La3WO6(BO3) (P63): theory against experiment

Volume
- calculated, DFT (r2SCAN): 13.57 Å³/atom
- calculated, hybrid DFT (HSE06): 13.56 Å³/atom
- lab: 13.25 Å³/atom (diffraction)